Calculated properties

PET-OMAD-S (machine-learned potential) run on Li3AsO4 (No. 31), +2.4% [001] uniaxial strain finished: average volume per atom = 10.7 Å³ per atom
PBEsol run on AlIn3Sb2P2 (No. 35), 3 GPa finished: average volume per atom = 27.0 Å³ per atom
PBE run on HfSi2GeO8 (No. 8) finished: average volume per atom = 10.7 Å³ per atom
PET-MAD-S 1.6 (machine-learned potential) run on LiPbLaHf3O9 (No. 156) finished: average volume per atom = 14.0 Å³ per atom
EAM (force field) run on MgPd6Au (No. 123), +3% (110) biaxial strain finished: average volume per atom = 16.2 Å³ per atom
PBE run on In3Li5O4 (No. 3) finished: average volume per atom = 16.3 Å³ per atom
r2SCAN run on HfTiO4 (No. 119), +0.8% (001) biaxial strain finished: average volume per atom = 12.8 Å³ per atom
PET-MAD-S 1.6 (machine-learned potential) run on Na3VO4 (No. 121) finished: average volume per atom = 14.7 Å³ per atom
PET-MAD-S 1.6 (machine-learned potential) run on SiC (No. 156) finished: average volume per atom = 10.7 Å³ per atom [expt.: SiC (R3m): volume 10.35 Å³/atom (diffraction)]
PBE run on GaBP2 (P3m1), +2% uniaxial strain along [0001] finished: average volume per atom = 16.3 Å³ per atom
PBEsol run on wurtzite ZnSe, +2% (0001) biaxial strain finished: average volume per atom = 23.1 Å³ per atom [expt.: unstrained ZnSe (P63mc): volume 22.39 Å³/atom (diffraction)]
PBE+D3 run on BaSnO2 (P4mm), -0.75% biaxial strain in the (001) plane finished: average volume per atom = 18.8 Å³ per atom
PET-OMAD-S (machine-learned potential) run on orthorhombic MoB, 10 GPa finished: average volume per atom = 9.8 Å³ per atom [expt.: MoB (I41/amd) at ambient pressure: volume 10.23 Å³/atom (diffraction)]
PBEsol run on Ti2Nb2CN3 (No. 47), -0.5% [010] uniaxial strain finished: average volume per atom = 10.1 Å³ per atom
MACE-MPA-0 (machine-learned potential) run on NaBiO2 (No. 15) finished: average volume per atom = 16.0 Å³ per atom [expt.: volume 15.60 Å³/atom (diffraction)]
CHGNet 0.3.0 (machine-learned potential) run on GaAl2P3 (No. 8), +4.5% [001] uniaxial strain finished: average volume per atom = 21.1 Å³ per atom
PBE run on Na3FeP2 (No. 72) finished: average volume per atom = 21.1 Å³ per atom
SevenNet-0 (machine-learned potential) run on Nb3MoO8 (No. 65), -2% (100) biaxial strain finished: average volume per atom = 12.1 Å³ per atom
PBEsol run on MnFePt2 (No. 123) (remark: not the ground state) finished: average volume per atom = 13.6 Å³ per atom
PET-OMat-S+D3(BJ) (machine-learned potential) run on In2GaAlSb4 (No. 42) finished: average volume per atom = 31.8 Å³ per atom
SevenNet-0 (machine-learned potential) run on L12 PtNi3 (Pm-3m) finished: average volume per atom = 12.1 Å³ per atom
EAM (force field) run on Ag2Cu2Al (No. 160), +0.8% (0001) biaxial strain finished: average volume per atom = 15.3 Å³ per atom
rev-vdW-DF2 run on Sn4Pb4C5Ge3 (No. 156) finished: average volume per atom = 21.8 Å³ per atom
r2SCAN run on NiRuAl2 (No. 123) finished: average volume per atom = 12.6 Å³ per atom
LDA run on Pb3SnSeTe3 (P4/mmm), +1% uniaxial strain along [110] finished: average volume per atom = 30.7 Å³ per atom
MS2 run on NbZn2 (No. 227) finished: average volume per atom = 14.5 Å³ per atom [expt.: NbZn2 (P63/mmc): volume 15.02 Å³/atom (diffraction)]
r2SCAN+D3(BJ) run on CdSnAs2 (No. 115) finished: average volume per atom = 27.9 Å³ per atom
MACE-MPA-0 (machine-learned potential) run on Ba2BiTaO6 (P4/mmm) finished: average volume per atom = 16.4 Å³ per atom
PET-OMat-S (machine-learned potential) run on ZrTiO4 (No. 4), -1.5% [010] uniaxial strain finished: average volume per atom = 10.9 Å³ per atom
PBEsol run on FePdNi6 (No. 123) finished: average volume per atom = 11.1 Å³ per atom
SevenNet-l3i5 (machine-learned potential) run on Ba3ZrTi2O9 (No. 99) finished: average volume per atom = 14.0 Å³ per atom
rev-vdW-DF2 run on In2SbF (P-6m2), at 4 GPa finished: average volume per atom = 21.9 Å³ per atom